Q: What does rigid-ion Morse (force field) give for the (100) surface of MgZnO2 [Pmmn] (6.1 Å film) (remark: doubtful: the cells may differ in a second way, such as a distortion that only some of them made, so their differences needn't come from the stated change)?
A: The surface formation energy is 1.5 J/m^2.

Task: estimate the r2SCAN meta-GGA result for a neutral W vacancy in TaW2N3 [P-6m2] (24-atom cell).
Answer: DOS within ~0.4 eV of EF 0.222 states/eV per atom

Task: estimate the WC result for a sheet of Bi2Sb2SeTe5.
Answer: EA 4.5 eV

Q: What does DFT (PBEsol) give for a (001)-oriented surface of TiGeSi [C2/c, monoclinic] (10.8 Å film)?
A: The DOS within ~0.2 eV of EF is 0.659 states/eV per atom.

Task: estimate the PBE+D3 result for neutral antisite In on the As sublattice (In_As) (next to 3 Ga and 1 In) in GaInAs₂ [P3m1, trigonal] (36-atom cell) (remark: doubtful).
Answer: total spin moment per cell 0.004 Bohr magnetons

Task: estimate the DFT (PBE) result for a neutral Sc vacancy (site 3 of 4) in GaSc2N3 [P3m1] (36-atom cell) (remark: doubtful).
Answer: computed largest gap near EF 0.903 eV

Task: estimate the LAK result for RhRu₉ [P6̄m2, hexagonal].
Answer: DOS within ~0.4 eV of EF 0.843 states/eV per atom

Task: estimate the DFT (PBE) result for a neutral As vacancy (V_As) (next to 4 Ga) in AlGa₄As₅ [I4̄, tetragonal] (40-atom cell, from the pure elements) (remark: doubtful: it includes the strain energy of another functional's geometry).
Answer: defect formation energy 3.0 eV

Q: What does rVV10 give for a nanosheet of 3R-GaSe (2 layers)?
A: The computed energy gap is 1.1 eV.
When GaSe (R3m) is measured, the band gap is 2.3 eV (film, doped, 3 layers, 77 K, Scanning tunnelling spectroscopy).

Task: estimate the GLLB-SC result for Ga₅P₂As₃ [Imm2, orthorhombic].
Answer: mh* (harmonic average over directions) 0.168 m_0

Task: estimate the DFT (PBE) result for a (112̄0)-oriented surface of Al₃GaPAs₃ [R3m, rhombohedral] (8.0 Å film).
Answer: average distance from each atom to its closest neighbor 2.420 angstrom, distance between the top and bottom atomic planes of the slab 6.638 angstrom and smallest interatomic separation 2.334 angstrom

Q: What does DFT (PBE) give for the (100) surface of Pt2GeSi [Pmn21] (3.7 Å film)?
A: The workfunction is 4.8 eV.

Q: What does DFT (PBE) give for a neutral Rb vacancy in RbYS2 [R-3m] (28-atom cell, from the pure elements) (remark: doubtful)?
A: The defect formation energy is 3.0 eV.

Q: What does DFT-LDA give for a (100)-oriented surface of NbAs₂ [C2/m, monoclinic] (16.3 Å film)?
A: The computed energy gap is 0.0 eV.
Measurements on bulk NbAs2 (C2/m) find a band gap of 0 eV (a metal, no gap).

Task: estimate the optB88-vdW result for an O substitutional (O_C) in C [Fmmm, orthorhombic] (1 in 48) (remark: doubtful).
Answer: total spin moment per cell 0.202 Bohr magnetons and maximum atom-resolved spin moment 0.022 Bohr magnetons

Task: estimate the DFT (PBEsol) result for a neutral C vacancy (V_C) (next to 6 Ta) in NbTa₂C₃ [P3̄m1, trigonal] (24-atom cell).
Answer: mean radial shift ⟨Δr⟩ of the defect's first neighbours (negative if inward) 0.025 angstrom and largest displacement of a host atom 0.037 angstrom